{"formula": "ZnTlGaO4 (zinc thallium gallium oxide)", "sg": "No. 160", "xc": "SevenNet-l3i5+D3(BJ) (machine-learned potential)", "elastic stiffness constant C44 [GPa]": 44.41, "Poisson's ratio (Voigt–Reuss–Hill average)": 0.369, "polycrystalline longitudinal elastic wave velocity v_l [km/s]": 5.177, "v_t (polycrystal) [km/s]": 2.359, "Debye temperature derived from elastic moduli [K]": 340.4}
{"formula": "wurtzite aluminum antimonide", "case": "using the GaSb cell parameters", "xc": "PET-MAD-S 1.6+D3(BJ) (machine-learned potential)", "elastic stiffness constant C44 [GPa]": 21.65, "Poisson's ratio (Voigt–Reuss–Hill average)": 0.301, "polycrystalline longitudinal elastic wave velocity v_l [km/s]": 4.640, "v_t (polycrystal) [km/s]": 2.478, "Debye temperature derived from elastic moduli [K]": 270.0, "measured": "unstrained AlSb (F-43m): Poisson's ratio 0.268 (isotropic average of measured elastic constants), longitudinal speed of sound 4.85 km/s (298 K), transverse speed of sound 2.84 km/s; unstrained AlSb (zincblende, F-43m): Debye temperature 292 K (300 K)"}
{"formula": "GdYPt2Sn2", "sg": "R3m", "xc": "PET-OMat-S (machine-learned potential)", "elastic stiffness constant C44 [GPa]": 22.22, "Poisson's ratio (Voigt–Reuss–Hill average)": 0.405, "polycrystalline longitudinal elastic wave velocity v_l [km/s]": 3.377, "v_t (polycrystal) [km/s]": 1.348, "Debye temperature derived from elastic moduli [K]": 155.7}
{"formula": "Fe-Co-Pt-Ni compound FeCo2PtNi4", "sg": "No. 99", "xc": "EAM (force field)", "elastic stiffness constant C44 [GPa]": 110.3, "Poisson's ratio (Voigt–Reuss–Hill average)": 0.342, "polycrystalline longitudinal elastic wave velocity v_l [km/s]": 4.910, "v_t (polycrystal) [km/s]": 2.405, "Debye temperature derived from elastic moduli [K]": 358.6}
{"formula": "Ta2Nb2ZrWN6", "sg": "P-6", "xc": "PET-OMat-S (machine-learned potential)", "elastic stiffness constant C44 [GPa]": 172.2, "Poisson's ratio (Voigt–Reuss–Hill average)": 0.263, "polycrystalline longitudinal elastic wave velocity v_l [km/s]": 6.784, "v_t (polycrystal) [km/s]": 3.849, "Debye temperature derived from elastic moduli [K]": 560.1}
{"formula": "TiCrC", "sg": "R3m", "xc": "GGA-PBE", "elastic stiffness constant C44 [GPa]": -12.17, "isotropically averaged Drude plasma energy [eV]": 3.382, "intraband plasma energy for polarisation parallel to the basal plane [eV]": 3.400, "c-axis unscreened plasma energy [eV]": 3.347, "(ρλ)_avg over directions [10⁻¹⁶ Ω m²]": 11.43, "in-plane ρλ product [10⁻¹⁶ Ω m²]": 10.86}
{"formula": "ordered MoSe1.25Te0.75", "sg": "No. 156", "xc": "PET-OMat-S+D3(BJ) (machine-learned potential)", "elastic stiffness constant C44 [GPa]": 20.65, "Poisson's ratio (Voigt–Reuss–Hill average)": 0.218}
{"formula": "SrGeS3", "sg": "R32", "xc": "MACE-MPA-0 (machine-learned potential)", "elastic stiffness constant C44 [GPa]": 16.19}
{"formula": "In2AlAs3 (indium aluminum arsenide)", "sg": "No. 156", "case": "using the In2GaAs3 cell parameters", "xc": "SevenNet-0 (machine-learned potential)", "elastic stiffness constant C44 [GPa]": 18.15, "Poisson's ratio (Voigt–Reuss–Hill average)": 0.309, "polycrystalline longitudinal elastic wave velocity v_l [km/s]": 3.978, "v_t (polycrystal) [km/s]": 2.090, "Debye temperature derived from elastic moduli [K]": 229.9}
{"formula": "Mg2ZnPAs", "sg": "P3m1", "xc": "PET-OMAD-S (machine-learned potential)", "elastic stiffness constant C44 [GPa]": 26.43}
{"formula": "ordered ZrS1.5Se0.5", "sg": "No. 164", "xc": "MACE-MPA-0+D3(BJ) (machine-learned potential)", "elastic stiffness constant C44 [GPa]": 7.02}
{"formula": "Mg2CdZnO4 (magnesium cadmium zinc oxide)", "sg": "No. 99", "xc": "SevenNet-l3i5 (machine-learned potential)", "elastic stiffness constant C44 [GPa]": 58.38}
{"formula": "ordered ZnGa0.25Al1.75", "sg": "No. 160", "xc": "MACE-MPA-0 (machine-learned potential)", "elastic stiffness constant C44 [GPa]": 19.23}
{"formula": "NiZnGe2 (nickel zinc germanide)", "sg": "No. 164", "xc": "PET-OMat-S (machine-learned potential)", "elastic stiffness constant C44 [GPa]": 33.77, "Poisson's ratio (Voigt–Reuss–Hill average)": 0.339, "polycrystalline longitudinal elastic wave velocity v_l [km/s]": 4.338, "v_t (polycrystal) [km/s]": 2.140, "Debye temperature derived from elastic moduli [K]": 282.3}
{"formula": "Y2NiMnO6", "sg": "P-6m2", "xc": "MACE-MPA-0 (machine-learned potential)", "elastic stiffness constant C44 [GPa]": 80.33}
{"formula": "BiSbSe3", "sg": "No. 160", "xc": "MACE-MPA-0+D3(BJ) (machine-learned potential)", "elastic stiffness constant C44 [GPa]": 18.87}
{"formula": "ordered In0.6Ga0.4P", "sg": "No. 160", "xc": "GFN1-xTB (tight binding)", "elastic stiffness constant C44 [GPa]": 27.01}
{"formula": "Pt-Ag-Cu compound PtAgCu3", "sg": "No. 160", "xc": "EAM (force field)", "elastic stiffness constant C44 [GPa]": 29.85, "Poisson's ratio (Voigt–Reuss–Hill average)": 0.369, "polycrystalline longitudinal elastic wave velocity v_l [km/s]": 3.775, "v_t (polycrystal) [km/s]": 1.720, "Debye temperature derived from elastic moduli [K]": 242.3}
{"formula": "tungsten (W)", "xc": "rev-vdW-DF2", "elastic stiffness constant C44 [GPa]": 146.8, "Poisson's ratio (Voigt–Reuss–Hill average)": 0.288, "polycrystalline longitudinal elastic wave velocity v_l [km/s]": 5.190, "v_t (polycrystal) [km/s]": 2.832, "Debye temperature derived from elastic moduli [K]": 373.7, "measured": "C44 160.7 GPa (single crystal, 300 K, adiabatic), Poisson's ratio 0.28 (bulk), longitudinal speed of sound 5.233 km/s (298 K), transverse speed of sound 2.88 km/s, Debye temperature 315 K (average value)"}
{"formula": "Li-Cd compound LiCd7", "sg": "No. 187", "xc": "MACE-MPA-0 (machine-learned potential)", "elastic stiffness constant C44 [GPa]": 7.65, "Poisson's ratio (Voigt–Reuss–Hill average)": 0.422, "polycrystalline longitudinal elastic wave velocity v_l [km/s]": 2.314, "v_t (polycrystal) [km/s]": 0.850, "Debye temperature derived from elastic moduli [K]": 103.2}
{"formula": "NaGaSe2", "sg": "I-42d", "xc": "PET-OMat-S (machine-learned potential)", "elastic stiffness constant C44 [GPa]": 17.20, "Poisson's ratio (Voigt–Reuss–Hill average)": 0.342, "polycrystalline longitudinal elastic wave velocity v_l [km/s]": 3.269, "v_t (polycrystal) [km/s]": 1.601, "Debye temperature derived from elastic moduli [K]": 177.0}
{"formula": "iron (Fe)", "sg": "No. 225", "xc": "GGA-PBE", "remark": "doubtful", "elastic stiffness constant C44 [GPa]": 243.8, "Poisson's ratio (Voigt–Reuss–Hill average)": 0.246, "polycrystalline longitudinal elastic wave velocity v_l [km/s]": 7.583, "v_t (polycrystal) [km/s]": 4.401, "Debye temperature derived from elastic moduli [K]": 667.3, "measured": "Fe (Im-3m): Poisson's ratio 0.29 (Armco iron), longitudinal speed of sound 5957 m/s, or 5.957 km/s (293 K), transverse speed of sound 3224 m/s, or 3.224 km/s (293 K, soft iron); Fe (α, Im-3m): Debye temperature 464 K"}
{"formula": "Mg", "sg": "Fm-3m", "xc": "PBEsol+D3(BJ)", "elastic stiffness constant C44 [GPa]": 30.68, "Poisson's ratio (Voigt–Reuss–Hill average)": 0.310, "polycrystalline longitudinal elastic wave velocity v_l [km/s]": 5.861, "v_t (polycrystal) [km/s]": 3.076, "Debye temperature derived from elastic moduli [K]": 368.6, "measured": "Mg (P63/mmc): Poisson's ratio 0.291 (293 K, isotropic aggregate), longitudinal speed of sound 5.74 km/s (ultrasonic), transverse speed of sound 3050 m/s (298 K, annealed), Debye temperature 320 K (calorimetric, from Cv measurements)"}
{"formula": "germanium (Ge)", "sg": "No. 221", "case": "under an applied pressure of 10 GPa", "xc": "GGA-PBEsol", "elastic stiffness constant C44 [GPa]": 9.12}
{"formula": "GeO10Zr4", "sg": "No. 166", "xc": "SevenNet-l3i5 (machine-learned potential)", "elastic stiffness constant C44 [GPa]": 139.9, "Poisson's ratio (Voigt–Reuss–Hill average)": 0.348, "polycrystalline longitudinal elastic wave velocity v_l [km/s]": 7.410, "v_t (polycrystal) [km/s]": 3.575, "Debye temperature derived from elastic moduli [K]": 538.0}
{"formula": "CHfNNb", "sg": "No. 123", "xc": "PET-OMat-S (machine-learned potential)", "elastic stiffness constant C44 [GPa]": 144.8, "Poisson's ratio (Voigt–Reuss–Hill average)": 0.237, "polycrystalline longitudinal elastic wave velocity v_l [km/s]": 6.771, "v_t (polycrystal) [km/s]": 3.973, "Debye temperature derived from elastic moduli [K]": 577.8}
{"formula": "AsBGaP", "sg": "No. 160", "xc": "PET-MAD-S 1.6 (machine-learned potential)", "elastic stiffness constant C44 [GPa]": 67.46, "Poisson's ratio (Voigt–Reuss–Hill average)": 0.211, "empirically estimated Vickers hardness [GPa]": 10.65, "polycrystalline longitudinal elastic wave velocity v_l [km/s]": 6.467, "v_t (polycrystal) [km/s]": 3.915, "Debye temperature derived from elastic moduli [K]": 502.8}
{"formula": "Ga4Te2SeS", "sg": "P3m1", "xc": "MACE-MPA-0+D3(BJ) (machine-learned potential)", "elastic stiffness constant C44 [GPa]": 13.19, "Poisson's ratio (Voigt–Reuss–Hill average)": 0.249}
{"formula": "ordered Cs0.5Rb0.5H", "sg": "No. 166", "xc": "PET-MAD-S 1.6 (machine-learned potential)", "elastic stiffness constant C44 [GPa]": 12.83, "Poisson's ratio (Voigt–Reuss–Hill average)": 0.153, "polycrystalline longitudinal elastic wave velocity v_l [km/s]": 2.788, "v_t (polycrystal) [km/s]": 1.784, "Debye temperature derived from elastic moduli [K]": 189.3}
{"formula": "HgSb2Si", "sg": "No. 160", "xc": "PET-OMAD-S (machine-learned potential)", "elastic stiffness constant C44 [GPa]": 16.67}
{"formula": "Mo-Co-Cu-Al compound MoCoCuAl6", "sg": "No. 107", "xc": "PET-OMat-S (machine-learned potential)", "elastic stiffness constant C44 [GPa]": 46.31}
{"formula": "Ba2SnMnO6 (barium tin manganese oxide)", "sg": "No. 123", "xc": "SevenNet-l3i5 (machine-learned potential)", "remark": "not the ground state", "elastic stiffness constant C44 [GPa]": 84.74}